{"formula": "Bi2Br4ICl", "sg": "Cm", "xc": "vdW-DF3-opt1", "remark": "without LO-TO splitting", "highest zone-center phonon frequency [cm⁻¹]": 201}
{"formula": "cyclohexasulfur (elemental sulfur)", "case": "external pressure of 2 GPa", "xc": "SevenNet-l3i5+D3(BJ) (machine-learned potential)", "remark": "doubtful: it relaxed to a cell whose proportions differ from the given one's by over 8%; without LO-TO splitting", "highest zone-center phonon frequency [cm⁻¹]": 501, "measured": "S (R-3) at ambient pressure: highest zone-centre phonon 471 cm⁻¹ (183 K, Raman)"}
{"formula": "AgCd2GaSe4", "sg": "Pmn21, orthorhombic", "case": "in the unit cell of AgCd2GaS4", "xc": "MACE-MPA-0 (machine-learned potential)", "remark": "without LO-TO splitting", "highest zone-center phonon frequency [cm⁻¹]": 280}
{"formula": "Al2Co7", "sg": "P-3m1, trigonal", "xc": "r2SCAN", "remark": "without LO-TO splitting", "highest zone-center phonon frequency [cm⁻¹]": 362}
{"formula": "antiperovskite Co3InN", "xc": "PET-OMat-S (machine-learned potential)", "remark": "without LO-TO splitting", "highest zone-center phonon frequency [cm⁻¹]": 516}
{"formula": "LiRh2Zr", "sg": "P4/mmm, tetragonal", "case": "applied [110]–[001] shear of +1.2%", "xc": "PBEsol", "remark": "without LO-TO splitting", "highest zone-center phonon frequency [cm⁻¹]": 456}
{"formula": "Al2Ga2In3N7", "sg": "I-4m2, tetragonal", "xc": "r2SCAN", "remark": "without LO-TO splitting", "highest zone-center phonon frequency [cm⁻¹]": 747}
{"formula": "HfN2Sc", "sg": "P63/mmc, hexagonal", "xc": "HSE06", "remark": "without LO-TO splitting", "highest zone-center phonon frequency [cm⁻¹]": 630}